First-principles data

Crystal; Space group; System; Theory; Remark; Theoretical bandgap [eV]; experiment
triclinic KMoS2; P-1; uniaxial strain ε = -1% along [100]; SCAN; -; 1.07; -
monoclinic Bi2Ge2Te5; Cm; ε_biax = +2% in the (010) plane, all other strains zero; LDA; doubtful; 0.21; -
monoclinic Bi2CuSn; C2/m; under 0.5 GPa pressure; LDA; -; 0.00; -
AlN; Fm-3m; -; r²SCAN+SOC; -; 5.55; AlN (wurtzite, P63mc): band gap 6.2 eV (298 K)
orthorhombic GaSeTeTl; Ima2; -; PBE; -; 0.51; -
triclinic Ag3O4V; P-1; (001) in-plane biaxial strain of +1%; HSE06; -; 2.07; -
cubic ClCsO4; -; -; r2SCAN; -; 6.33; -
CdZnSSe; P3m1; -; HSE06@PBE; -; 1.41; Cd0.5Zn0.5S0.5Se0.5 (wurtzite, P63mc): band gap 2.45 eV (film, 300 K, optical transmission)
berlinite (AlO4P); P3121; (11-20) in-plane biaxial strain of -0.8%; PBE0@PBE; -; 8.55; unstrained AlO4P (phase not stated): optical gap 8.1 eV
hexagonal C2N3Nb4V; P-6m2; uniaxial strain ε = -0.75% along [11-20]; LDA; -; 0.00; -
trigonal Pt4SSeTe6; P3m1; -; rev-vdW-DF2; -; 0.00; -
rutile GeO2; -; -; PBE0; -; 3.95; band gap 4.68 eV (rutile)